Calculated properties

HSE06 gives MnSeO4 (Cmcm) (-2.25% biaxial strain in the (001) plane) a net magnetic moment of 0.83 μB/atom.
HSE06 gives Li6TaBiO8 (Fmm2) (-3% uniaxial strain along [010]) (remark: doubtful) a hole mass (harmonic mean over directions) of 2.762 m_e.
rev-vdW-DF2 gives VSnS₂Se₂ (C2/m) a volume of 21.5 Å³/atom.
CHGNet 0.3.0 (machine-learned potential) predicts that Mg3ZnN2O (P4/mmm) (remark: without LO-TO splitting) has a highest zone-center phonon frequency of 532 cm-1.
EAM (force field) gives Al₅PtCo₂ (I4/mmm) (remark: doubtful: it relaxed to a cell whose proportions differ from the given one's by over 8%) a lowest optical phonon at the zone centre (negative if imaginary) of 95.07 cm⁻¹.
PBEsol predicts that Cu₄InAl (C2/m) (remark: without LO-TO splitting) has a highest zone-center phonon frequency of 292 cm-1.
LDA (VWN) gives HfZrSi₂O₈ (P4̄2m) (at the lattice parameters of HfZrTi₂O₈) a computed smallest direct gap of 1.108 eV.
PBEsol gives NiAs-type ScTe a density of states within about 0.2 eV of the Fermi level of 0.790 states/eV per atom.
r2SCAN gives Rh₂AgGe (Fm3̄m) a volume of 14.5 Å³/atom.
PBEsol predicts that Mn₅Si₃ (P6₃/mcm) (-0.5% (0001) biaxial strain) has a volume of 10.8 Å³/atom. When unstrained Mn5Si3 (P63/mcm) is measured, the volume is 12.38 Å³/atom (diffraction).
SevenNet-l3i5 (machine-learned potential) gives Ti5W3CN3 (Imm2) (remark: without LO-TO splitting) a highest zone-center phonon frequency of 745 cm-1.
EAM (force field) gives Pd₂Al (P6₃/mmc) a volume of 15.7 Å³/atom.
r2SCAN gives Hf₆Sn₂As (P6̄2m) a lattice constant a of 7.564 Å, a lattice constant c of 3.807 Å, a density of 12.18 g/cm³ and a mean distance to the nearest neighbour of 2.827 Å.
r2SCAN predicts that YHfPt₂ (P4/mmm) (remark: doubtful) has a density of states within about 0.2 eV of the Fermi level of 0.657 states/eV per atom.
PET-OMat-S (machine-learned potential) gives Sc₄Pd₃In (R3̄m) a bulk modulus of 96 GPa.
r2SCAN predicts that Zr5Al3 (I4/mcm) (-2.25% uniaxial strain along [001]) has a mean transverse strain of 0.520 %.
r2SCAN gives La4Pb2O (I4/mmm) (-2.4% uniaxial strain along [100]) a lattice constant c of 18.25 Å, a density of 7.752 g/cm³, a mean distance to the nearest neighbour of 2.903 Å, a shortest distance from La to its first shell of neighbours of 2.373 Å, a longest distance from La to its first shell of neighbours of 4.047 Å and a mean transverse strain of 0.858 %.
PBEsol predicts that beta-Li₃TaO₄ (under uniaxial strain of -2% in the [100] direction) (remark: doubtful) has a mean electron effective mass of 1.55 m_e.
r2SCAN predicts that V3W3RhGa (R3) has a density of states within about 0.2 eV of the Fermi level of 1.232 states/eV per atom.
LDA gives GePb₂ (P3̄m1) a density of states within about 0.4 eV of the Fermi level of 0.545 states/eV per atom.
PBEsol+SOC gives Ag₂ReF₆ (P3̄m1) a largest spin moment on one atom of 2.318 μB and a largest orbital moment on one atom, in size of 0.176 μB.
PET-OMat-S (machine-learned potential) gives LaCoO₃ (Imma) a volume of 11.5 Å³/atom. Measurements on LaCoO3 (Pm-3m) find a volume of 11.15 Å³/atom (diffraction).
rVV10 predicts that C₁₂H₄N₂Se₂ (P1̄) has a volume of 12.7 Å³/atom.
HSEsol predicts that Mg₄ZnHgAs₄ (P3m1) (under uniaxial strain of -3% in the [0001] direction) has an onset of strong absorption (10 per μm) of 1.811 eV, a reflectance at 589 nm of 41.02 %, a refractive index at 589 nm of 4.304, an extinction coefficient at 589 nm of 1.027, a refractive index at 193 nm of 1.218 and an extinction coefficient at 193 nm of 2.629.
optB88-vdW predicts that Ti₃Nb₄N₇ (R3̄m) (at 6 GPa) has a density of states within about 0.4 eV of the Fermi level of 0.449 states/eV per atom.
r2SCAN+rVV10 gives LaZrNO2 (I212121) a computed band gap of 2.64 eV. As measured, LaZrNO2 (Pnma) has a band gap of 2.8 eV.
r2SCAN+rVV10 predicts that C₁₈H₈B₂N₄O₄ (P1̄) has a computed band gap of 0.52 eV.
r2SCAN gives CuBS₂ (I4̄2d) (-0.8% (100) biaxial strain) an energy relative to the unstrained cell of 1.131 meV/atom and a mean in-plane stress, positive in tension of -1.528 GPa.
LDA gives C₉H₄Cl₃IO (P1̄) (at 3 GPa) (remark: doubtful) a mean electron effective mass of 2.11 m_e.
RPA@r2SCAN gives IrO2 (P42/mnm) a formation energy of -0.80 eV/atom. When IrO2 (P42/mnm) is measured, the formation enthalpy is -57.7 kcal/mol (TiO2 type, 298 K).
GLLB-SC gives SnIBr₂ (C2/m) (-1% (001) biaxial strain) a computed smallest direct gap of 3.516 eV.
PBEsol predicts that Ru₄NiPt₃Al₈ (I4/mmm) has a density of states within about 0.4 eV of the Fermi level of 0.217 states/eV per atom.